CO2 (P42/mnm); r2SCAN+rVV10; wavenumber of the lowest-lying optical phonon at the Brillouin zone centre (negative if imaginary) 108.6 cm^-1
copper zinc silicon sulfide (Pc), biaxial ε∥ = -3%, (001) plane; r2SCAN; me* 0.34 m0
Ir2Ni2GeSi (P4mm); PBEsol; volume 12.6 Å³ per atom
MnPbSb2O8 (Cmmm); r2SCAN; longitudinal wave velocity of the polycrystalline aggregate 5.792 km/s; vt (polycrystal) 3.064 km/s; Debye temperature (elastic) 438.5 K
Sr3GeO (Pnma), at 2 GPa; GLLB-SC; calculated minimum direct band gap 1.119 eV
C4H5N2O3P (P21/c), P = 4 GPa; HSE06+D3(BJ); me* 1.92 m0
InAl3Sb2As2 (R3m), -2.25% equibiaxial strain in (0001), other strain components zero; HSE06; calculated minimum direct band gap 0.441 eV; total energy per atom referenced to zero strain 13.06 meV per atom; mean in-plane stress (negative in compression) -3.588 GPa
AgAlS2 (P3m1); HSE06; volume 18.4 Å³ per atom; vs experiment: volume 18.14 Å³/atom (diffraction)
Mo4GaTe4Se4 (F-43m), biaxial ε∥ = +1.5%, (001) plane; TM; calculated energy band gap 0.00 eV
Cd3PbTe4 (Pm-3m); PBEsol; E_f -0.26 eV per atom
RbNbS3 (Amm2); TASK; harmonic mean of the directional hole effective masses 0.611 m0
TiSn2NbSe8 (P3m1); r2SCAN+rVV10; D(E) averaged from about 0.4 eV below to about 0.4 eV above EF 0.283 states/eV per atom
FePd4Ni4 (C2/m), biaxial ε∥ = -1%, (100) plane; PBEsol; D(E) averaged from about 0.2 eV below to about 0.2 eV above EF 1.129 states/eV per atom; spin polarisation in the vicinity of the Fermi level -70.07 %; largest atomic spin magnetic moment 3.096 μ_B; total energy per atom referenced to zero strain 2.889 meV per atom; mean in-plane stress (negative in compression) -3.827 GPa
HfCoGe (Pnma), +1% strain applied along the [010] axis; r2SCAN; a 6.432 Å; unit-cell parameter b 3.927 Å; c-axis lattice parameter 7.095 Å; volumetric mass density 11.49 g/cm3; mean NN distance 2.495 Å; shortest Hf–X distance (X in the first shell) 2.721 Å
iodine pentafluoride (Cmc21), biaxial ε∥ = +1%, (001) plane; rev-vdW-DF2; volume 16.9 Å³ per atom; vs experiment: unstrained IF5 (C2/c): volume 15.91 Å³/atom (diffraction)
Ag5Al4 (Immm), biaxial ε∥ = -1.2%, (010) plane; PBEsol; D(E) averaged from about 0.2 eV below to about 0.2 eV above EF 0.336 states/eV per atom; total energy per atom referenced to zero strain 0.224 meV per atom; mean in-plane stress (negative in compression) -0.170 GPa